Na₆NP (P6̄m2) was studied in DFT-PBEsol, where its lowest optical phonon at the zone centre (negative if imaginary) equals -39.52 cm⁻¹.
PbCd3Se2Te2 (Pm) (-0.8% biaxial strain in the (010) plane) was studied in DFT-PBE, where its lattice constant a equals 7.767 Å, its lattice constant b equals 4.637 Å, its lattice constant c equals 15.66 Å, its density equals 5.679 g/cm³, its mean distance to the nearest neighbour equals 2.765 Å and its shortest distance from Te to its first shell of neighbours equals 2.804 Å.
wurtzite GaP (P6₃mc) was studied in vdW-DF-C09, where its elastic constant C33 equals 173.2 GPa, its elastic constant C44 equals 39.18 GPa, its Poisson's ratio (Hill average) equals 0.242, its Vickers hardness (empirical estimate) equals 7.415 GPa, its longitudinal speed of sound in a polycrystal equals 5.975 km/s and its transverse speed of sound in a polycrystal equals 3.486 km/s. When GaP (F-43m) is measured, the Poisson's ratio is 0.244 (isotropic average of measured elastic constants), the Knoop hardness is 9.45 GPa (25 g load, varies by ±1550 MPa with indenter orientation), the longitudinal speed of sound is 6.33 km/s and the transverse speed of sound is 3.75 km/s.
In₈SeSTe₆ (Cmm2) (+1% strain applied along the [001] axis) was studied in DFT-PBE, where its volume equals 32.8 Å³/atom.
LiCu₃O₂ (R3̄m) (P = 2.5 GPa) was studied in PBE+D3(BJ), where its theoretical band gap equals 1.27 eV.
Pt₄Pd (R3̄m) was studied in PET-MAD-S 1.6 (machine-learned potential), where its elastic constant C44 equals 21.51 GPa.
Within DFT (LDA), ZrS₂ (P6₃/mmc) (remark: doubtful) is found to have a density of states within about 0.2 eV of the Fermi level of 0.256 states/eV per atom.
An ultrathin sheet of SnPtS₄ (+0.5% in-plane biaxial strain) was studied in DFT-HSE06, where its ionization energy equals 6.85 eV.
Within HSE06@PBE, SrLaZnSbO₆ (F4̄3m) is found to have a theoretical band gap of 3.91 eV.
CdZn3SeTe3 (P3m1) was studied in Stillinger-Weber (force field), where its lowest optical phonon at the zone centre (negative if imaginary) equals 40.76 cm⁻¹.
half-Heusler MgPtSb (F-43m) was studied in SCAN (remark: doubtful: it includes the strain energy of another functional's geometry), where its energy of formation equals -0.92 eV/atom.
Within DFT-PBEsol, SrAs₂O₆ (P3̄1m) (remark: doubtful) is found to have a hole mass (harmonic mean over directions) of 3.277 m_e.
Within PBE+D3(BJ), P (Cmce) is found to have a volume of 17.6 Å³/atom. In the lab, it shows a volume of 19.03 Å³/atom (293 K, diffraction).
Within DFT-r2SCAN, BaPbTi2O6 (Imm2) is found to have a volume of 12.8 Å³/atom.
Mo10Ge3Si3 (Fmm2) (-3.6% uniaxial strain along [100]) was studied in DFT-PBE, where its longest distance from Si to its first shell of neighbours equals 2.746 Å and its mean transverse strain equals 0.941 %.
Within SevenNet-0 (machine-learned potential), LaLuSc₂O₆ (P4/mmm) (remark: without LO-TO splitting) is found to have a top optical phonon of 781 cm-1.